trigonal sodium bismuth telluride NaBiTe2 in P3m1 / DFT (LDA) / cell volume per atom 37.8 Å^3/atom
orthorhombic MgAl2O4 (magnesium aluminate) in Cmcm / DFT-PBEsol / cell volume per atom 8.6 Å^3/atom [experimental value: MgAl2O4 (Fd-3m): volume = 9.87 Å³/atom (diffraction)]
monoclinic yttrium scandium indium nitride Y2Sc2InN5 in Cm / DFT-PBEsol / cell volume per atom 12.7 Å^3/atom
hexagonal Ti (titanium) in P6/mmm / revPBE / cell volume per atom 17.5 Å^3/atom [experimental value: Ti (P63/mmc): volume = 17.66 Å³/atom (diffraction)]
In2TeS in Ima2, +2.4% biaxial strain in the (001) plane / PET-MAD-S 1.6 (machine-learned potential) / cell volume per atom 31.0 Å^3/atom
rhombohedral Al7CCl12 in R-3, at 8 gigapascals / DFT (LDA) / cell volume per atom 16.6 Å^3/atom
wurtzite gallium nitride, uniaxial [0001] strain of -1.5% / GFN1-xTB (tight binding) / cell volume per atom 12.8 Å^3/atom [experimental value: unstrained GaN (P63mc): volume = 11.52 Å³/atom (diffraction)]
cubic lithium molybdenum fluoride Li3MoF6 in Fm-3m, at 15 gigapascals / DFT-PBEsol / cell volume per atom 10.4 Å^3/atom
AgCuAl in I4mm, at 16 GPa / PET-OMat-S (machine-learned potential) / cell volume per atom 13.1 Å^3/atom
cubic cesium rubidium platinum iodide CsRbPtI6 in F-43m, biaxially strained by -0.8% in the (111) plane / DFT-r2SCAN / cell volume per atom 41.5 Å^3/atom
rhombohedral Li2TaSbO6 in R3 / SevenNet-0 (machine-learned potential) / cell volume per atom 10.8 Å^3/atom
cubic K2TaCl6 (potassium hexachlorotantalate(IV)) in Fm-3m / DFT-PBEsol / cell volume per atom 26.0 Å^3/atom [experimental value: volume = 27.72 Å³/atom (293 K, diffraction)]
rhombohedral SnGeSc2Te5 in R3m / optB88-vdW / cell volume per atom 31.7 Å^3/atom
rhombohedral scandium indium boride ScIn3B3 in R3m, biaxially strained by +4.5% in the (0001) plane / PET-OMat-S (machine-learned potential) / cell volume per atom 22.5 Å^3/atom
Fe2CoSi in P4/mmm / DFT-PBE / cell volume per atom 11.2 Å^3/atom
orthorhombic MgZnSiO4 in Imma / rigid-ion Morse (force field) / cell volume per atom 9.9 Å^3/atom
Sc3GaO6 in R32, R32 order with 38% unlike pairs / DFT (LDA) / cell volume per atom 10.8 Å^3/atom
orthorhombic Zn3S2Se in Imm2 / DFT-PBEsol / cell volume per atom 20.2 Å^3/atom
B1 titanium carbide, biaxially strained by +1.5% in the (001) plane / GFN1-xTB (tight binding) / cell volume per atom 10.0 Å^3/atom [experimental value: unstrained TiC (Fm-3m): volume = 10.13 Å³/atom (diffraction)]
PbGa2O4 in Cc, +0.75% biaxial strain in the (001) plane / DFT (LDA) / cell volume per atom 14.7 Å^3/atom [experimental value: unstrained PbGa2O4 (P1): volume = 15.07 Å³/atom (diffraction)]
monoclinic rhodium tantalum oxide RhTa3O8 in P2/m / vdW-DF2 / cell volume per atom 12.7 Å^3/atom
orthorhombic hafnium tantalum titanium nitride HfTaTiN3 in Imm2 / DFT-PBE / cell volume per atom 10.8 Å^3/atom
orthorhombic InB5P6 in Amm2 / GFN1-xTB (tight binding) / cell volume per atom 17.5 Å^3/atom
monoclinic ordered InTe0.5Se0.5 in Cm / r2SCAN+D3(BJ) / cell volume per atom 32.9 Å^3/atom